Computed values

r2SCAN+rVV10 gives NiSe6I2 (space group P-1) an E$_{f}$ of -0.16 eV atom⁻¹.
Experimentally, unstrained Ag2HgSnS4 (wurtzite-stannite, Pmn21) has a band gap of 1.32 eV. hybrid DFT (HSE06) gives Ag$_{2}$HgSnS$_{4}$ (space group I$\bar{4}$2m) (-1% [001] uniaxial strain) a calculated direct band gap of 0.997 eV, a strain energy E$_{s}$ of 0.237 meV atom⁻¹ and a longitudinal stress in uniaxial tension (+) or compression (−) of -0.302 GPa.
r2SCAN+rVV10+SOC predicts that Cs2HgClBr3 (space group Immm) has a hole effective mass m$_{h}$* harmonically averaged over directions of 0.563 m_e.
In experiments on HfPd2Sn (I4/mmm), the Debye temperature is 171 K (polycrystal, calorimetric, T³ term of the low-temperature specific heat). MACE-MPA-0 (machine-learned potential) predicts that Heusler HfPd$_{2}$Sn (space group Fm$\bar{3}$m) has a longitudinal sound velocity v$_{l}$ (polycrystalline) of 4.128 km s⁻¹, a v$_{t}$ (polycrystal) of 1.862 km s⁻¹ and a Debye temperature derived from elastic moduli of 238.6 K.
TPSS gives Hf2Ti2O (space group P-3m1) a V/N of 16.2 A^3/atom.
PET-OMat-S (machine-learned potential) predicts that Ni$_{2}$AgGa (space group I4/mmm) has a V/N of 13.2 A^3/atom.
DFT (r2SCAN) predicts that Ba2Ga4Te5Se3 (space group Pm) has a V/N of 33.6 A^3/atom.
HSEsol gives AgGaSeTe (space group Cc) (pressurized to 3 GPa) a calculated direct band gap of 1.306 eV.